compound, space group, case, functional, remark, result, measured
Hf3Zr2N5, C2/m, -, PBEsol, -, density of states N(E) averaged over approximately E_F ± 0.2 eV 0.329 states/eV per atom, -
MgZn4O5, R-3m, -, MACE-MPA-0 (machine-learned potential), without LO-TO splitting, highest optical phonon frequency at Γ 531 cm-1, -
BiScO3, R3m, -, MACE-MPA-0 (machine-learned potential), -, average volume per atom 15 Å³ per atom, BiScO3 (C2): volume = 13.73 Å³/atom (diffraction)
MoSb2, Pnnm, -0.8% isotropic strain within the (001) plane, PBE, -, calculated bandgap energy 0.0 eV, -